* Nb$_{2}$CN (No. 194): r2SCAN meta-GGA density of states within about 0.2 eV of the Fermi level 0.355 states/eV per atom
* orthorhombic Mo$_{2}$C, substitutional O on the C site (O$_\text{C}$), 1/8 substitution: AM05 density of states within about 0.4 eV of the Fermi level 0.613 states/eV per atom
* Fe4Ni (R-3m), (10-11) surface, 4.2 Å film: r2SCAN+rVV10 surface energy 2.67 J/m2
* La$_{5}$YSb$_{6}$ (No. 12): DFT (PBEsol) (remark: without LO-TO splitting) highest zone-center phonon 150 cm-1
* MgIn$_{7}$ (No. 225), neutral Mg self-interstitial (Mg$_\text{i}$), Mg-rich environment, 32 atoms per supercell: DFT-LDA (remark: doubtful: it includes the strain energy of another functional's geometry) formation energy 0.31 eV
* beta-As$_{2}$Te$_{3}$, substitutional Mn on the As site (Mn$_\text{As}$), 1/14 substitution: HSE12s calculated widest gap near the Fermi level 0.594 eV, calculated gap between filled and empty levels 0.000 eV, net spin moment of the cell 4 μB, largest spin moment on one atom 4.551 μB [measured: undoped As2Te3 (C2/m): band gap 0.43 eV]
* (11-20)-oriented NaFeO$_{6}$I surface (No. 149), slab thickness = 10.0 Å: PBEsol+U largest spin moment on one atom 3.646 μB
* Zr$_{6}$Al$_{2}$GaN$_{3}$ (No. 12): DFT (PBEsol) formation energy -1.18 eV/atom
* Ga$_{3}$AlPN$_{2}$As (No. 6): DFT (PBEsol) transverse speed of sound in a polycrystal 3.551 km/s, elastic Debye temperature 470.8 K
* LaCoNi (No. 187), substitutional Zn on the Co site (Zn$_\text{Co}$), 1/8 substitution: MACE-MPA-0 (machine-learned potential) substitution energy -0.64 eV
* LiCuIn$_{2}$S$_{4}$ (No. 82), neutral In-on-Cu antisite (In$_\text{Cu}$), vs. pure elements, 40 atoms/cell: r2SCAN+SOC (remark: doubtful: it includes the strain energy of another functional's geometry) formation energy 1.66 eV
* Ca2Pd2Ga (C2/c), (010) surface, 8.5 Å film: r2SCAN meta-GGA mean distance to the nearest neighbour 2.658 Å, distance between the film's outermost nuclei 7.201 Å, shortest distance between two atoms 2.458 Å
* CdHgZn$_{6}$Se$_{8}$ (No. 8): HSE06 hybrid DFT calculated band gap 1.55 eV
* MgZnS2 (P-4m2): HSE06 hybrid DFT calculated widest gap near the Fermi level 3.817 eV, calculated gap between filled and empty levels 3.817 eV
* LiBeAs (No. 186): HSE06 hybrid DFT calculated band gap 1.94 eV
* Ba$_{2}$Mg$_{4}$GaSn$_{3}$ (No. 21): optB88-vdW density of states within about 0.4 eV of the Fermi level 0.361 states/eV per atom